Hg3S4Tl2 in C2/c by r2SCAN+rVV10 -> heat of formation -0.31 eV/atom
beryllium aluminium oxide (BeAl2O4) in R-3m by HSE06 -> calculated minimum direct band gap 8.55 eV, crystallographic density Dx 3.72 g/cm^3; vs experiment: BeAl2O4 (Pnma): band gap 9.0 eV (approximate value); BeAl2O4 (olivine, Pnma): density 3.72 g/cm³ (298 K, X-ray)
I6Pb2Sr in P-31m by r2SCAN+rVV10 -> crystallographic density Dx 5.37 g/cm^3, E_hull (compound itself excluded from the hull) 4 meV per atom, atomisation energy per atom 3.01 eV/atom
N5Sc4Ta in R-3m by r2SCAN -> volume 11.1 A^3/atom
Li4In in I4/m by r2SCAN -> volume 18.8 A^3/atom
BaCoMnS4 in I-4 by r2SCAN -> crystallographic density Dx 4.04 g/cm^3, E_hull (compound itself excluded from the hull) 98 meV per atom, atomisation energy per atom 4.25 eV/atom
BaGaHfLaO6 in I-4 by r2SCAN -> volume 13.1 A^3/atom
YMn3Fe2 in P6/mmm by r2SCAN -> heat of formation 0.06 eV/atom
BiOSe in C2/m by r2SCAN+D4 -> volume 20.3 A^3/atom
MgO4SrTi in P21/m by r2SCAN -> calculated band gap 3.82 eV
Br5GdZn in P4/n by r2SCAN -> magnetization M 0.00 Bohr magnetons per atom
O6W2Zn in P21/c, non-spin-polarized by r2SCAN -> heat of formation -2.01 eV/atom
CsMnScTe3 in Cmcm by r2SCAN -> largest local moment 4.22 μB, spontaneous magnetization 0.00 T, FM stabilisation energy against the most favourable competing order -74 meV per magnetic atom
vanadium difluoride (VF2) in P-31m by r2SCAN+rVV10 -> crystallographic density Dx 4.15 g/cm^3, E_hull (compound itself excluded from the hull) 11 meV per atom, atomisation energy per atom 5.28 eV/atom; vs experiment: VF2 (tetragonal, P42/mnm): density 3960 kg/m³
Br8I4Na3Y3 in P2/m by PBE -> volume 53.1 A^3/atom
KAuTe in Ibam by r2SCAN -> volume 35.1 A^3/atom; vs experiment: KAuTe (P63/mmc): volume 30.36 Å³/atom (diffraction)